First-principles data

(101) CuO surface (P4<sub>2</sub>/mmc, #131), 10.2 Å thin film by PBEsol → electron work function 5.5 eV [lab value: CuO (C2/c): work function = 5.34 eV (photoemission)]
TiSi, (100) film, about 10 Å thick, with V for the outermost Si by PW91 → electron work function 3.9 eV
Nb2W2MoS10, sheet by HSE06 (remark: doubtful) → electron work function 6.0 eV
(010) TaW surface (Cmmm, #65), 11.6 Å thin film by vdW-DF-cx → electron work function 4.4 eV
tetragonal Fe2As (P4/nmm), (100) surface, 9.2 Å film by r2SCAN+rVV10 (remark: doubtful) → electron work function 4.7 eV
PdAg3 (P-6m2), (11-20) surface, 4.2 Å film by PBEsol → electron work function 4.5 eV
(110) CoNiSi<sub>2</sub> surface (Pmm2, #25), 6.5 Å thin film by r2SCAN+rVV10 (remark: doubtful) → electron work function 5.0 eV
(010) Mn<sub>3</sub>Pd<sub>2</sub>Au surface (Cmmm, #65), 6.0 Å thin film by PBEsol → electron work function 4.5 eV
(11-20) RuIr surface (P-6m2, #187), 8.1 Å thin film by PBEsol → electron work function 4.8 eV
(0001) dhcp Al surface (P6<sub>3</sub>/mmc, #194), 4.7 Å thin film by PBE → electron work function 4.2 eV [lab value: Al (Fm-3m): work function = 4.1 eV (gate electrode metal)]
(100) Nb<sub>3</sub>V surface (Pmma, #51), 4.8 Å thin film by PBE → electron work function 3.8 eV
(001) SrPtSi surface (P2<sub>1</sub>3, #198), 6.5 Å thin film by PBEsol → electron work function 3.5 eV
(100) WReCo<sub>2</sub>P<sub>2</sub> surface (Pmn2<sub>1</sub>, #31), 3.8 Å thin film by PBEsol → electron work function 5.1 eV
CaBi<sub>2</sub>, thin (001)-oriented layer, t ≈ 9 Å, outermost Ca atoms replaced with Ba by r2SCAN → electron work function 2.6 eV
(111) alpha′-Ag<sub>3</sub>In surface (Pm-3m, #221), 7.3 Å thin film by r2SCAN+SOC → electron work function 4.4 eV
(11-20) AlV surface (P-6m2, #187), 8.2 Å thin film by PBE → electron work function 4.0 eV
(100) body-centered tetragonal In surface, 13.4 Å thin film by PBEsol → electron work function 4.0 eV [lab value: In (I4/mmm): work function = 4.12 eV]
LiBi (P4/mmm), (110) surface, 14.1 Å film by PBEsol → electron work function 3.9 eV
(110) FeCoPd surface (I4mm, #107), 5.8 Å thin film by PBEsol → electron work function 4.9 eV
(10-10) ε-TaN surface (P-62m, #189), 12.1 Å thin film by PBE → electron work function 4.4 eV [lab value: TaN (phase not stated): work function = 4.3 eV (film, approximate, gate metal)]
(10-11) LaCu<sub>2</sub> surface (P6/mmm, #191), 13.2 Å thin film by PBEsol → electron work function 3.2 eV
(100) TiTaGe<sub>2</sub>Si<sub>2</sub> surface (C2, #5), 4.3 Å thin film by r2SCAN → electron work function 4.4 eV
FeCo<sub>2</sub>, thin (0001)-oriented layer, approx. thickness: 12 Å, orientation: {111} (parent cubic basis) by LDA → electron work function 5.4 eV
(010) FeNiB surface (Ima2, #46), 10.0 Å thin film by vdW-DF-cx → electron work function 3.7 eV